Calculated properties

Within optPBE-vdW, α-SnS (space group Pnma) is found to have a calculated E_g^dir of 1.250 eV. Experimentally, it has a smallest direct gap of 1.3 eV (orthorhombic, bulk).
InGa4P5 (space group R3m) (+1% uniaxial strain along [0001]) was studied in HSE06, where its calculated E_g^dir equals 1.971 eV.
Within HSE06, SnCl2 (space group C2/m) (+2.4% biaxial strain in the (100) plane, other dimensions held) is found to have a calculated E_g^dir of 3.361 eV. Experimentally, unstrained SnCl2 (Pnma) has a band gap of 3.9 eV.
Ge5SSe3Te (space group R3m, rhombohedral) was studied in HSE12, where its calculated E_g^dir equals 1.098 eV.
ZnGa2SiAs4 (space group I-42m, tetragonal) (+2% biaxial strain in the (100) plane, other dimensions held) was studied in HISS, where its calculated E_g^dir equals 1.821 eV, its strain energy equals 9.792 meV/atom and its mean in-plane stress σ_∥ (positive = tensile) equals 3.428 GPa.
Within GLLB-SC, Se5S3 (space group P1, triclinic) (at 4 GPa) is found to have a calculated E_g^dir of 2.045 eV.
Ag2TlGaSSe3 (space group P1, triclinic) was studied in r2SCAN+D3(BJ)-ATM+SOC, where its calculated E_g^dir equals 0.299 eV.
Within evGW@r2SCAN, TiSn2S3Se3 (space group P3m1, trigonal) is found to have a calculated E_g^dir of 1.665 eV.
Within PBE0, Cu2GeO3 (space group Cc, monoclinic) is found to have a calculated E_g^dir of 2.415 eV.
Within TASK, KSrI3 (space group Cmcm, orthorhombic) (at 2 GPa) is found to have a calculated E_g^dir of 5.649 eV.
Within vdW-DF-cx, BaTiF6 (space group Fm-3m) is found to have a calculated E_g^dir of 5.022 eV.
Be5Se2Te3 (space group I-4m2, tetragonal) (at 12 GPa) was studied in HSE06, where its calculated E_g^dir equals 2.259 eV.
LiZrIrPb (space group F-43m) was studied in MS2, where its calculated E_g^dir equals 2.010 eV.
KInO2 (space group P6_3/mmc, hexagonal) was studied in B1WC, where its calculated E_g^dir equals 3.630 eV.
Within HSE06, LaSbO4 (space group I4_1/a, tetragonal) is found to have a calculated E_g^dir of 4.680 eV, a polycrystalline shear modulus in the Voigt-Reuss-Hill approximation of 43.95 GPa, a VRH Young's modulus of 117.6 GPa, a C11 of 204.4 GPa, a C12 of 113.8 GPa and a C13 of 75.20 GPa.
Within LDA, Bi4O7 (space group P-1) (-1.5% biaxial strain in the (100) plane) is found to have a calculated E_g^dir of 1.203 eV. When unstrained Bi4O7 (P-1) is measured, the band gap is 1.89 eV (optical gap quoted from earlier work).
Within MVS, HgBe2S2Se (space group R3m, rhombohedral) is found to have a calculated E_g^dir of 1.322 eV.
Within HSE12s, KRbI2O6 (space group Pm) is found to have a calculated E_g^dir of 4.156 eV.
Within GW (G₀W₀@HSE06), InAlN2 (space group R3m) is found to have a calculated E_g^dir of 2.281 eV. Measurements on Al0.5In0.5N (alloy, wurtzite, P63mc) find an optical gap of 2.56 eV (film, sputtered on sapphire, degenerate n-type 10^20-10^21 cm-3, Burstein-Moss shifted).
3R-MoSe2 (space group R3m) (+1% uniaxial strain along [1-100]) was studied in HSE06+D3, where its calculated E_g^dir equals 1.959 eV, its strain energy equals 1.046 meV/atom and its applied uniaxial stress (σ > 0 for tension) equals 1.767 GPa. In experiments on unstrained MoSe2 (P63/mmc), the smallest direct gap is 1.42 eV (bulk).
Al5AsSb4 (space group R3m, rhombohedral) (at 1.5 GPa) was studied in HSE06, where its calculated E_g^dir equals 1.132 eV.
BaSbAuTe3 (space group P2_1/m, monoclinic) was studied in B1WC, where its calculated E_g^dir equals 1.121 eV.
SnSiO4 (space group I-4) (+3% biaxial strain in the (001) plane) was studied in PBEsol+D3(BJ), where its calculated E_g^dir equals 3.729 eV.
Within HSE06, Cs2LaBiS4 (space group P2/m, monoclinic) (on the lattice of Rb2LaBiS4) is found to have a calculated E_g^dir of 2.918 eV.
BaMgPO4F (space group C2/c) was studied in LDA, where its calculated E_g^dir equals 5.130 eV.
Within HSE06, Ba2MgSeO6 (space group Fm-3m, cubic) is found to have a calculated E_g^dir of 2.832 eV.
Within vdW-DF-cx, zinc-blende SiGe (+1.5% shear strain between [001] and [110]) is found to have a calculated E_g^dir of 1.350 eV.
AlTe (space group R3m, rhombohedral) was studied in B3LYP, where its calculated E_g^dir equals 2.929 eV.
Sr2OPo (space group P4/nmm, tetragonal) (+1.5% shear strain between [001] and [110]) was studied in RS-DDH, where its calculated E_g^dir equals 2.956 eV.
Within WC, Ba2CaO3 (space group Immm, orthorhombic) is found to have a calculated E_g^dir of 1.968 eV.
Within r2SCAN, CdZn7S4Se4 (space group P3m1) is found to have a calculated E_g^dir of 1.350 eV.
Within HSE06, Ge2C3 (space group C2/m, monoclinic) (remark: doubtful: two programs disagree under PBEsol) is found to have a calculated E_g^dir of 1.529 eV.